Ag2Sb2SeS5 in Cm, at 6 GPa by rMS-RPBEl => DOS near E_F (about ±0.2 eV) 0.504 states/eV per atom
cubic perovskite SrTaO3 in Pm-3m, +4.5% biaxial strain in the (110) plane by HSE06 => DOS near E_F (about ±0.2 eV) 0.204 states/eV per atom, strain energy per atom 49.40 meV/atom, average in-plane normal stress (+ tensile, − compressive) 12.72 GPa
ordered Hf0.5Zr0.5Mn2 in F-43m, parallel spins by PBEsol => DOS near E_F (about ±0.2 eV) 1.068 states/eV per atom, spin polarization near the Fermi level 36.88 %, max. atomic spin moment m_s 0.788 μ_B
Hf6WSi in Pm-3 by HSE06 => DOS near E_F (about ±0.2 eV) 1.007 states/eV per atom, Voigt–Reuss–Hill shear modulus 17.35 GPa, modulus of elasticity (Hill average) 49.60 GPa, elastic stiffness coefficient c11 171.8 GPa, elastic stiffness coefficient c12 90.22 GPa, elastic stiffness coefficient c44 8.95 GPa
NbWGe2Si2 in C2/m, +0.8% biaxial strain in the (001) plane by PBEsol => DOS near E_F (about ±0.2 eV) 0.256 states/eV per atom, strain energy per atom 2.134 meV/atom, average in-plane normal stress (+ tensile, − compressive) 3.125 GPa
Fe2CoB2 in Immm by LDA => DOS near E_F (about ±0.2 eV) 0.809 states/eV per atom, spin polarization near the Fermi level -26.67 %, max. atomic spin moment m_s 1.513 μ_B
PtNi4 in I4/m, +1.6% biaxial strain in the (001) plane by PBEsol+SOC => DOS near E_F (about ±0.2 eV) 1.583 states/eV per atom, max. atomic spin moment m_s 0.615 μ_B, maximum absolute site-resolved orbital moment m_orb 0.104 μ_B
PdGeSe4 in P2/m, biaxially strained by +2% in the (100) plane by LDA => DOS near E_F (about ±0.2 eV) 0.264 states/eV per atom
rock-salt ZnS in Fm-3m, -2.4% biaxial strain in the (001) plane by r2SCAN => DOS near E_F (about ±0.2 eV) 0.085 states/eV per atom, strain energy per atom 10.65 meV/atom, average in-plane normal stress (+ tensile, − compressive) -4.656 GPa
TaNb2Cr2N5 in Imm2, at 15 GPa by r2SCAN => DOS near E_F (about ±0.2 eV) 0.382 states/eV per atom, spin polarization near the Fermi level -0.65 %, max. atomic spin moment m_s 2.444 μ_B
BaCaHg2As2 in P-3m1 by HLE17 => DOS near E_F (about ±0.2 eV) 0.376 states/eV per atom
CuZnAs in P6_3mc, biaxially strained by -4.5% in the (11-20) plane by vdW-DF-cx => DOS near E_F (about ±0.2 eV) 0.093 states/eV per atom
HfSi2 in P6_222 by PBEsol => DOS near E_F (about ±0.2 eV) 0.340 states/eV per atom
Si5C3 in P-4m2 by GFN1-xTB (tight binding) => DOS near E_F (about ±0.2 eV) 0.406 states/eV per atom
FeB in Cmcm, uniaxially strained by +1% along [010] by LDA => DOS near E_F (about ±0.2 eV) 0.850 states/eV per atom, Fermi-surface average of v_F 2.379 10⁵ m/s, spin polarization near the Fermi level -56.24 %, max. atomic spin moment m_s 1.131 μ_B, MAE per atom (> 0 for easy axis) 0.024 meV/atom, magnetocrystalline anisotropy energy per unit volume (positive values favor an easy axis) 0.491 MJ/m³; vs experiment: unstrained FeB (Pnma): ordered moment = 1.1 μB (for Fe, 4 K, magnetisation), magnetic anisotropy constant = 0.4 MJ/m³ (an effective constant for the orthorhombic crystal, at room temperature)
SnTi3C2Se2 in P3m1, external pressure of 4 GPa by r2SCAN => DOS near E_F (about ±0.2 eV) 0.373 states/eV per atom
CoPd2 in I4/mmm by mBEEF => DOS near E_F (about ±0.2 eV) 0.654 states/eV per atom, Fermi-surface average of v_F 5.000 10⁵ m/s, spin polarization near the Fermi level -49.64 %, max. atomic spin moment m_s 2.194 μ_B
HgZn5 in P-62m by PBEsol => DOS near E_F (about ±0.2 eV) 0.304 states/eV per atom
Zr2VNi3 in R-3m by HSE06 => DOS near E_F (about ±0.2 eV) 0.826 states/eV per atom
Lu2ZnNi2 in Immm by HSE12s+SOC => DOS near E_F (about ±0.2 eV) 0.486 states/eV per atom
W2GaC in P6_3/mmc by MS0 => DOS near E_F (about ±0.2 eV) 0.510 states/eV per atom
Mn2Cu3 in I4/mmm by r2SCAN (remark: not the ground state) => DOS near E_F (about ±0.2 eV) 0.381 states/eV per atom, spin polarization near the Fermi level -19.53 %, max. atomic spin moment m_s 3.949 μ_B
Pd2B in I4/mcm by HSE06 => DOS near E_F (about ±0.2 eV) 0.304 states/eV per atom
La2Ag2Cu in C2/m by HSE06 => DOS near E_F (about ±0.2 eV) 0.572 states/eV per atom
Mn3C4 in Immm by PBEsol => DOS near E_F (about ±0.2 eV) 0.680 states/eV per atom, spin polarization near the Fermi level 11.99 %
HfAu2 in I4/mmm by WC => DOS near E_F (about ±0.2 eV) 0.509 states/eV per atom, Fermi-surface average of v_F 3.082 10⁵ m/s
YIrInGa4 in P4/mmm by SG4 => DOS near E_F (about ±0.2 eV) 0.287 states/eV per atom
MgTaRh2 in P4/mmm by HSE06 (remark: doubtful: it relaxed to a cell whose proportions differ from the given one's by over 8%) => DOS near E_F (about ±0.2 eV) 0.468 states/eV per atom, Fermi-surface average of v_F 5.024 10⁵ m/s, elastic stiffness coefficient c11 194.9 GPa, elastic stiffness coefficient c12 243.4 GPa, elastic stiffness coefficient c13 103.1 GPa, elastic stiffness coefficient c33 210.5 GPa
HfTa3 in Fm-3m by PBEsol => DOS near E_F (about ±0.2 eV) 1.543 states/eV per atom, Fermi-surface average of v_F 4.778 10⁵ m/s
Bi3S4 in R-3m, -1.6% biaxial strain in the (0001) plane by r²SCAN+D3(BJ) => DOS near E_F (about ±0.2 eV) 0.338 states/eV per atom, average in-plane normal stress (+ tensile, − compressive) -1.408 GPa
Ag2CuAlTe4 in I-4, on the lattice of Ag2CuAlSe4 by r2SCAN => DOS near E_F (about ±0.2 eV) 0.522 states/eV per atom
ZrNbSe4 in P2/m, +3% uniaxial deformation along [001], cell otherwise fixed by LDA => DOS near E_F (about ±0.2 eV) 0.498 states/eV per atom